DFT results

[BLYP] LaOF (space group F4̄3m): volume = 16.5 Å^3/atom; vs observed: LaOF (R-3m): volume 15.96 Å³/atom (diffraction)
[EAM (force field)] TaTi₂Al₆ (space group C222): volume = 17.7 Å^3/atom
[SCAN] ScHg3C (space group Pm-3m): volume = 20.1 Å^3/atom
[DFT-PBEsol] InGa₂As₃ (space group I4̄m2), (001) in-plane biaxial strain of -1.2%: volume = 24.2 Å^3/atom
[DFT-PBE] rock-salt LiCl, (001) in-plane biaxial strain of +2%: volume = 17.6 Å^3/atom; vs observed: unstrained LiCl (Fm-3m): volume 17.00 Å³/atom (diffraction)
[DFT-PBEsol] TiSi₃O₈ (space group C2/m): volume = 8.5 Å^3/atom
[GFN1-xTB (tight binding)] ordered Ge₀.₄Si₀.₆ (space group R3m), (0001) in-plane biaxial strain of -2.4%: volume = 22.1 Å^3/atom
[DFT-PBE] Li₃Cu (space group Pm3̄m): volume = 15.1 Å^3/atom
[DFT-PBEsol] Ba3SrTa2O9 (space group P63/mmc), -1.6% biaxial strain in the (10-10) plane: volume = 16.1 Å^3/atom; vs observed: unstrained Ba3SrTa2O9 (P63/mmc): volume 16.34 Å³/atom (diffraction)
[AM05] α′-Ag3In (space group Pm-3m): volume = 18.1 Å^3/atom; vs observed: volume 17.79 Å³/atom (diffraction)
[SevenNet-l3i5 (machine-learned potential)] ordered In₀.₅Ga₀.₅AlO₃ (space group Cm), (100) in-plane biaxial strain of +3%: volume = 11.4 Å^3/atom
[GFN1-xTB (tight binding)] rock-salt GaN (space group Fm3̄m): volume = 11.0 Å^3/atom; vs observed: GaN (P63mc): volume 11.52 Å³/atom (diffraction)
[r2SCAN+rVV10] RhAl (space group P6̄m2): volume = 13.8 Å^3/atom
[DFT-PBE] ordered PbZr₀.₅Ti₀.₅O₃ (space group Fm3̄m): volume = 13.5 Å^3/atom
[MACE-MPA-0 (machine-learned potential)] MoNbN₂ (space group P3m1), at a pressure of 10 GPa: volume = 11.9 Å^3/atom
[SevenNet-l3i5 (machine-learned potential)] MoIr (space group P3̄m1): volume = 15.4 Å^3/atom; vs observed: MoIr (Pmma): volume 14.64 Å³/atom (diffraction)
[PET-OMat-S (machine-learned potential)] Pd3Ni5Si8 (space group Cm), +1.5% uniaxial strain along [001]: volume = 13.3 Å^3/atom
[PET-OMAD-S (machine-learned potential)] bcc Ti, at a pressure of 1.5 GPa: volume = 16.2 Å^3/atom; vs observed: Ti (Im-3m) at ambient pressure: volume 17.68 Å³/atom (298 K, diffraction)
[PET-OMat-S (machine-learned potential)] CoCu2Sn (space group P4mm): volume = 14.0 Å^3/atom
[DFT-r2SCAN] rock-salt HfN (space group Fm3̄m): volume = 11.5 Å^3/atom; vs observed: volume 11.53 Å³/atom (diffraction)
[PET-OMAD-S (machine-learned potential)] Al₆P₅As (space group P3m1), at a pressure of 2 GPa: volume = 20.4 Å^3/atom
[DFT-PBEsol] ordered Ga₀.₇₅Al₀.₂₅P₀.₈₇₅As₀.₁₂₅ (space group P3m1): volume = 20.5 Å^3/atom
[rSCAN] TiNb2N3 (space group I4/mmm): volume = 10.3 Å^3/atom
[DFT-PBEsol] Mo₄GaSe₈ (space group F4̄3m), (110) in-plane biaxial strain of +2.4%: volume = 20.5 Å^3/atom; vs observed: unstrained Mo4GaSe8 (F-43m): volume 20.28 Å³/atom (300 K, diffraction)